Calculated properties

Crystal	Symmetry	System	experimental value	Theory	Remark	Result
VScO4	#13	-	VScO4 (zircon, I41/amd): bulk modulus 178 GPa (300 K, high-pressure powder XRD)	PBEsol	-	B0 160 GPa
Au2K2Se3S	#38	-	-	r2SCAN+D3(BJ)	doubtful: it includes the strain energy of another functional's geometry	ΔE_mix vs. P4/mbm KAuSe2 and P4/mbm KAuS2 3.627 meV per atom
ZnCd3Mg2S6	#21	-	-	HSE06	-	calculated direct band gap 2.952 eV
Re3Si4	#139	under an applied pressure of 4 GPa	-	r²SCAN	-	lowest optical phonon frequency at Γ (imaginary shown as negative) 70.16 cm⁻¹
Cu2RbCs3As2	#6	-	-	vdW-DF3-opt1	-	mean atomic volume 32.1 Å³ per atom
Lu3LaO6	#31	-	-	PBEsol	without LO-TO splitting	highest phonon wavenumber at q = 0 (without LO–TO splitting) 589 cm⁻¹
TaCuAg	P4/nmm	-	-	LDA	-	mean atomic volume 14.9 Å³ per atom
Mg4Au4GaSn3	P-43m	-	-	PBEsol	without LO-TO splitting	highest phonon wavenumber at q = 0 (without LO–TO splitting) 238 cm⁻¹
CuAg2SbS4	#121	-	-	WC	without LO-TO splitting	highest phonon wavenumber at q = 0 (without LO–TO splitting) 302 cm⁻¹
AlAgSiSe4	#82	-	-	PBEsol	-	formation energy per atom -0.51 eV per atom
PbMg3Se4	#121	-	-	PET-OMAD-S (machine-learned potential)	-	B0 40 GPa
AlCd2AuS4	#121	-	-	r²SCAN	doubtful	direction-averaged optical dielectric constant 6.132; long-wavelength index of refraction (isotropic average) 2.476
Al3RhS6	#148	-	-	WC	-	mean atomic volume 17.3 Å³ per atom
ScPO4	Cmmm	-	ScPO4 (tetragonal, I41/amd): density 3.7 g/cm³	r²SCAN	-	density ρ 4.060 g cm⁻³; average nearest-neighbor distance 1.760 Å; a 6.203 Å; b lattice parameter 6.586 Å; lattice constant c 2.801 Å; average of the 6 shortest interatomic distances from the P site 1.751 Å
Al5GaSbAs5	#156	under biaxial strain of -3% in the (0001) plane	-	r²SCAN	-	lowest optical phonon frequency at Γ (imaginary shown as negative) 39.65 cm⁻¹
BaAuSi	P63/mmc	-	-	PBEsol	-	elastic tensor component C33 83.70 GPa; elastic tensor component C44 23.58 GPa; direction-averaged Drude plasma frequency 4.579 eV; intraband plasma energy for polarisation parallel to the basal plane 5.443 eV; Drude plasma energy ħω_p along the c axis 1.911 eV; ρ × λ (directional average) 14.83 10⁻¹⁶ Ω m²
InP	-	+1.6% uniaxial strain parallel to [110]	unstrained InP (F-43m): band gap 1.35 eV (300 K)	r2SCAN0	-	calculated band gap Eg 2.16 eV
InAg2	#227	-	-	HSE06	-	calculated band gap Eg 0.00 eV
CuSr2O3	#71	under biaxial strain of -1% in the (010) plane	-	PBEsol	without LO-TO splitting	highest phonon wavenumber at q = 0 (without LO–TO splitting) 507 cm⁻¹
AgPt4Sr	#216	-	-	r²SCAN	-	ρ(300 K) 25.1 uOhm cm
Al6CuRu2	#164	-	-	PBEsol	-	mean atomic volume 16.2 Å³ per atom
Cd5SSe3Te	#44	-	-	HSE06	-	calculated direct band gap 1.356 eV
Ag2H6N2IBr	Pm	-	-	PBEsol	-	polycrystalline P-wave velocity 1.980 km s⁻¹; transverse elastic wave velocity in the polycrystal 1.093 km s⁻¹; elastic Debye temperature θD 147.6 K
CdZnSr3Ba	#38	-	-	r²SCAN	-	mean atomic volume 40.6 Å³ per atom
Zn2HgCdTe4	#8	-	-	PBEsol	-	electron band mass 0.04 m_e
Ti2Ba3O7	#42	-0.75% uniaxial strain parallel to [010]	-	RS-DDH+SOC	-	calculated direct band gap 4.440 eV
Pb2HfOS3	Immm	-	-	MACE-MPA-0 (machine-learned potential)	-	lowest optical phonon frequency at Γ (imaginary shown as negative) -71.28 cm⁻¹
SiC	#44	under biaxial strain of -1.5% in the (001) plane	unstrained SiC (6H): band gap 3.03 eV (indirect; same value listed for 0 K and room temperature)	PBEsol	-	calculated band gap Eg 0.21 eV
AgGeP	R3m	-	-	r2SCANh	-	calculated direct band gap 1.967 eV
PdNa2S2	#36	-	-	SevenNet-l3i5 (machine-learned potential)	-	G_VRH 10.69 GPa; modulus of elasticity (Hill average) 29.16 GPa; Poisson's ratio (Hill) 0.364; polycrystalline P-wave velocity 3.787 km s⁻¹; transverse elastic wave velocity in the polycrystal 1.752 km s⁻¹; elastic Debye temperature θD 214.2 K
CuMgRbSe2	#67	-	-	MS-B86bl	-	electron band mass 0.47 m_e
TiNbMoZn	P4mm	-	-	r²SCAN	-	mean atomic volume 16.0 Å³ per atom